First-principles data

## W2MoO9 [Cmmm], applied [010]–[100] shear of +1.12%
DFT (PBEsol) results
calculated smallest direct gap: 0.971 eV

## Ga2PAs [P-4m2], +0.5% isotropic strain within the (100) plane
GFN1-xTB (tight binding) results
volume: 23.4 Å³ per atom

## Bi3SbTe6 [R3m], -1% biaxial strain in the (001) plane
PBE+D3(BJ) results
volume: 32.8 Å³ per atom

## Ge3HfO8 [C2/m]
DFT (r2SCAN) results
volume: 10.1 Å³ per atom

## Hf2Zr3C5 [R-3m], constrained to the Hf2Ta3C5 lattice
DFT (r2SCAN) results
mean distance to the nearest neighbour: 2.259 Å
mean distance from the Zr site to its 6 nearest neighbours: 2.273 Å

## Si2TiO6 [I4/mmm]
MACE-MPA-0 (machine-learned potential) results
formation energy: -2.16 eV per atom

## HCl [I4mm]
DFT (LDA) results
calculated smallest direct gap: 4.753 eV

## wurtzite InP [P6_3mc]
DFT (r2SCAN) results
mean electron effective mass: 0.08 electron masses
experiment: InP (P63mc): electron mass 0.078 m_e (nanostructure, along c, magneto-photoluminescence up to 29 T)